Simulation summary

| formula | space group | system | method | remark | result | expt. |
|---|---|---|---|---|---|---|
| KTlIn2Cl4 | #10 | - | SevenNet-0 (machine-learned potential) | - | modulus of rigidity (Hill average) 5.27 GPa; aggregate Young's modulus Y (VRH) 14.58 GPa; VRH Poisson's ratio 0.382; aggregate compressional wave velocity VP 2.687 km/s; shear sound speed (polycrystalline) 1.173 km/s; Debye temperature from elastic constants 122.6 K | - |
| ordered Cs1.5Na1.5As | #166 | - | OFR2 | - | cell volume per atom 39.4 Å3/atom | - |
| B3N2P | I-4m2 | at 5 GPa | DFT-PBEsol | - | wavenumber of the lowest-lying optical phonon at the Brillouin zone centre (negative if imaginary) 348.9 cm⁻¹; mean κ_lat (T = 300 K) 232.5 W/m·K; in-plane (⊥ c) lattice thermal conductivity at 300 K 260.1 W/m·K; average lattice thermal conductivity of the isotopically pure crystal at 300 K 257.5 W/m·K | - |
| YGa3Al2 | #164 | - | DFT-PBEsol | - | bulk modulus K 78 GPa | - |
| niobium monoselenide | #194 | - | hybrid DFT (HSE06) | - | heat of formation -0.69 eV atom⁻¹ | - |
| Mg6SnS8 | #225 | - | PET-MAD-S 1.6 (machine-learned potential) | without LO-TO splitting | highest optical phonon frequency at Γ 365 cm⁻¹ | - |
| NaLuO2 | #194 | under uniaxial strain of -1% in the [1-100] direction | PET-OMAD-S (machine-learned potential) | - | cell volume per atom 12.8 Å3/atom | - |
| CoSbS | Pca21 | - | DFT (r2SCAN) | - | cell volume per atom 16.6 Å3/atom | CoSbS (Pmn21): volume 17.15 Å³/atom (diffraction) |
| Pt2Ni4Al3Ge3 | #139 | - | DFT-PBEsol | without LO-TO splitting | highest optical phonon frequency at Γ 315 cm⁻¹ | - |
| Ruddlesden-Popper Ba2ZrO4 | #139 | pressurized to 12 GPa | PET-MAD-S 1.6 (machine-learned potential) | - | cell volume per atom 15.5 Å3/atom | Ba2ZrO4 (I4/mmm) at ambient pressure: volume 17.16 Å³/atom (diffraction) |
| KAlSeS | #5 | - | PET-MAD-S 1.6 (machine-learned potential) | - | heat of formation -1.41 eV atom⁻¹ | - |
| Hf4PdCu | P4/mmm | - | DFT-PBEsol | - | cell volume per atom 18.5 Å3/atom | - |